LaYGa2Si2 in P-3m1 | BLYP (remark: doubtful: it includes the strain energy of another functional's geometry) | ΔE<sub>f</sub> -0.50 eV/atom
Ba<sub>3</sub>SrNb<sub>2</sub>O<sub>9</sub> in P-3m1, #164, (0001) plane strained biaxially by -1.2% | DFT (LDA) | atomic volume 14.9 A^3/atom [lab value: unstrained Ba3SrNb2O9 (P63/mmc): volume = 16.33 Å³/atom (diffraction)]
wurtzite CdSe in P63mc, at 6 GPa | DFT-PBEsol | bulk modulus K 79 GPa [lab value: CdSe (P63mc) at ambient pressure: bulk modulus = 55 GPa]
ZrTi<sub>2</sub>Co<sub>6</sub>Ge<sub>3</sub> in Immm, #71 | PBEsol+DMFT | computed band gap 0.00 eV